zinc-blende GaAs (space group F-43m) by r²SCAN -> Voigt–Reuss–Hill shear modulus 47.02 GPa, VRH Young's modulus 116.4 GPa, elastic modulus C$_{11}$ 118.3 GPa, elastic modulus C$_{12}$ 51.96 GPa, elastic modulus C$_{44}$ 59.43 GPa; vs expt.: shear modulus = 46.6 GPa, Young's modulus = 117 GPa, C11 = 118.8 GPa (single crystal, 293 K, ultrasonic), C12 = 53.8 GPa (cubic, single crystal), C44 = 60 GPa (zincblende, 298 K)
NiMnF$_{4}$ (space group Cmmm) by PET-OMat-S (machine-learned potential) -> Voigt–Reuss–Hill shear modulus 35.02 GPa, VRH Young's modulus 93.45 GPa
Al$_{2}$LuScO$_{6}$ (space group P$\bar{3}$m1) by MACE-MPA-0 (machine-learned potential) -> Voigt–Reuss–Hill shear modulus 97.77 GPa, VRH Young's modulus 249.0 GPa, elastic modulus C$_{11}$ 289.8 GPa, elastic modulus C$_{12}$ 128.8 GPa, elastic modulus C$_{13}$ 136.0 GPa, elastic modulus C$_{33}$ 268.1 GPa
antiperovskite Sr3PbO (space group Pm-3m) by r²SCAN -> Voigt–Reuss–Hill shear modulus 38.62 GPa, VRH Young's modulus 90.77 GPa, elastic modulus C$_{11}$ 93.34 GPa, elastic modulus C$_{12}$ 23.18 GPa, elastic modulus C$_{44}$ 41.19 GPa, polycrystalline Poisson's ratio ν (Hill average) 0.175
LiPbH3 (space group Pm-3m), on the lattice of LiBaH3 by LDA -> Voigt–Reuss–Hill shear modulus 24.41 GPa, VRH Young's modulus 56.97 GPa, elastic modulus C$_{11}$ 57.58 GPa, elastic modulus C$_{12}$ 13.98 GPa, elastic modulus C$_{44}$ 26.32 GPa, polycrystalline Poisson's ratio ν (Hill average) 0.167
HgCd$_{4}$Se$_{5}$ (space group Imm2) by PET-OMat-S (machine-learned potential) -> Voigt–Reuss–Hill shear modulus 14.65 GPa, VRH Young's modulus 39.51 GPa
rocksalt tin monosulfide (space group Fm$\bar{3}$m) by PET-OMat-S (machine-learned potential) -> Voigt–Reuss–Hill shear modulus 24.27 GPa, VRH Young's modulus 63.20 GPa, elastic modulus C$_{11}$ 129.5 GPa, elastic modulus C$_{12}$ 15.08 GPa, elastic modulus C$_{44}$ 12.49 GPa, polycrystalline Poisson's ratio ν (Hill average) 0.302; vs expt.: SnS (Pnma): shear modulus = 23.1 GPa (at room temperature, from the speeds of sound, on a sintered polycrystal), Young's modulus = 39.6 GPa (ultrasonic pulse echo), Poisson's ratio = 0.251 (polycrystal, 97% dense, ultrasonic longitudinal and transverse speeds)
tetragonal Cu6TaNbSe8 (space group P-42m) by PET-OMAD-S (machine-learned potential) -> Voigt–Reuss–Hill shear modulus 21.90 GPa, VRH Young's modulus 54.66 GPa, elastic modulus C$_{11}$ 75.38 GPa, elastic modulus C$_{12}$ 16.59 GPa, elastic modulus C$_{13}$ 16.58 GPa, elastic modulus C$_{33}$ 75.07 GPa